| crystal | symmetry | case | theory | remark | result | experiment |
|---|---|---|---|---|---|---|
| tetragonal MgSe (magnesium selenide) | P4_2/mnm | - | r2SCAN meta-GGA | - | lattice parameter a 7.165 angstrom; lattice parameter c 4.270 angstrom; mass density 3.129 g/cm3; average nearest-neighbor distance 2.555 angstrom; minimum first-shell coordination distance d_min of Se 2.555 angstrom; maximum first-shell bond length around selenium 2.593 angstrom | MgSe (phase not stated): density = 4.21 g/cm³ |
| cubic AuSnSb | P2_13 | - | r2SCAN meta-GGA | without LO-TO splitting | highest optical phonon frequency at Γ 161 1/cm | - |
| monoclinic Mg3Te2S | Cc | - | DFT-LDA | doubtful | direction-averaged hole mass m_h (harmonic mean) 0.591 m₀ | - |
| orthorhombic ordered BeCdS0.5Te1.5 | Pmm2 | - | MS-PBEl | - | average volume per atom 26.3 Å3/atom | - |
| cubic magnesium silicide | - | +2.4% [001] uniaxial strain, lateral dimensions fixed | DFT-LDA | - | theoretical E_g^dir 1.790 eV | unstrained Mg2Si (fluorite, Fm-3m): smallest direct gap = 2.1 eV (Γ15 to Γ1 transition, from optical spectra) |
| tetragonal K2TeBr4I2 | I4/m | - | r2SCAN meta-GGA | - | E_form -1.19 eV/atom | - |
| tetragonal Hf2NbGe | P4/mmm | - | r2SCAN meta-GGA | doubtful | Drude ħω_p (c-axis component) 3.707 eV; ρλ along the c-axis 17.02 10⁻¹⁶ Ω m² | - |
| tetragonal Na3H2At | I4/mmm | - | HISS | - | theoretical band gap E_g 4.58 eV | - |
| tetragonal YPt5Te | P4/mmm | - | vdW-DF3-opt2 | - | mean density of states in a window of roughly ±0.2 eV centred on E_F 0.472 states/eV per atom | - |
| monoclinic BaAu2Bi2 | P2_1/m | - | r2SCAN meta-GGA | - | lowest optical phonon frequency at Γ (imaginary shown as negative) 27.49 1/cm | - |
| trigonal Sn3Se4Te2 | P-3m1 | +1.6% [11-20] uniaxial strain, lateral dimensions fixed | r²SCAN+D3(BJ) | - | mean density of states in a window of roughly ±0.2 eV centred on E_F 0.132 states/eV per atom; total energy per atom referenced to zero strain 1.705 meV per atom; σ (uniaxial, tension positive) 1.258 GPa | - |
| orthorhombic ordered TaAs0.5P0.5 | Pmc2_1 | - | DFT (PBEsol) | - | mean density of states in a window of roughly ±0.2 eV centred on E_F 0.316 states/eV per atom; arithmetic mean of the Voigt and Reuss shear moduli 101.6 GPa; isotropic Young's modulus in the Voigt–Reuss–Hill (VRH) scheme 255.8 GPa; Poisson's ratio (Voigt–Reuss–Hill average) 0.259; longitudinal wave speed c_L in a polycrystal 5.154 km s⁻¹; polycrystalline shear wave velocity 2.939 km s⁻¹ | - |
| tetragonal Mg2La2Pd | I4/mmm | +3% equibiaxial strain in (001) | HSEsol | doubtful | mean density of states in a window of roughly ±0.2 eV centred on E_F 0.620 states/eV per atom | - |
| tetragonal Zr4PtAg | P4/mmm | - | MACE-MPA-0 (machine-learned potential) | - | elastic tensor component C44 78.85 GPa; Poisson's ratio (Voigt–Reuss–Hill average) 0.326; longitudinal wave speed c_L in a polycrystal 4.519 km s⁻¹; polycrystalline shear wave velocity 2.295 km s⁻¹; Debye characteristic temperature from elastic data 279.3 K | - |
| monoclinic TaAsS | P2_1/c | - | r2SCAN meta-GGA | without LO-TO splitting | highest optical phonon frequency at Γ 383 1/cm | - |
| D022 TaNi3 | - | +1.2% equibiaxial strain in (100) | r²SCAN+SOC | - | average volume per atom 12.1 Å3/atom | unstrained TaNi3 (I4/mmm): volume = 12.26 Å³/atom (diffraction) |